WMoAuAl<sub>5</sub> in #25; DFT-HSE06; volume: 15 Å³ per atom
TaWCo<sub>3</sub>Ni<sub>3</sub> in #38; PET-OMat-S (machine-learned potential); volume: 12 Å³ per atom
C<sub>10</sub>H<sub>20</sub>N<sub>6</sub>NiO<sub>8</sub>S<sub>2</sub> in #2; MACE-MPA-0+D3(BJ) (machine-learned potential); volume: 10 Å³ per atom; vs experiment: volume = 9.36 Å³/atom (293 K, diffraction)
La3SO3 in R-3; DFT-PBEsol; volume: 20 Å³ per atom
Pb5GeO8 in P-1; r²SCAN+rVV10; volume: 16 Å³ per atom
Pb<sub>2</sub>SiC in #160; OFR2; volume: 21 Å³ per atom
fcc platinum; EAM (force field); volume: 15 Å³ per atom; vs experiment: volume = 15.09 Å³/atom (diffraction)
ordered GeS<sub>0.375</sub>Se<sub>0.5</sub>Te<sub>0.125</sub> in #123; PET-OMat-S (machine-learned potential); volume: 22 Å³ per atom
MgTi<sub>2</sub>C in #160; SevenNet-0 (machine-learned potential); volume: 15 Å³ per atom
CaAgSb in #62; DFT-HSE06; volume: 25 Å³ per atom; vs experiment: volume = 24.75 Å³/atom (diffraction)
In<sub>3</sub>GaAl<sub>3</sub>P<sub>7</sub> in #160, +2% (0001) biaxial strain; GFN1-xTB (tight binding); volume: 24 Å³ per atom
CuGaP<sub>2</sub>Se<sub>6</sub> in #163; rev-vdW-DF2; volume: 22 Å³ per atom
Li3N in P6/mmm, +1% biaxial strain in the (0001) plane; DFT-PBEsol; volume: 11 Å³ per atom; vs experiment: unstrained Li3N (P6/mmm): volume = 11.36 Å³/atom (diffraction)
Li2PtH6 in Fm-3m, -1% uniaxial strain along [110]; vdW-DF-C09; volume: 8 Å³ per atom
Al<sub>8</sub>C<sub>2</sub>S<sub>7</sub>O in #8, -1.5% (010) biaxial strain; DFT-r2SCAN; volume: 18 Å³ per atom
Ni3Pd3InSn in Pm; MACE-MPA-0 (machine-learned potential); volume: 15 Å³ per atom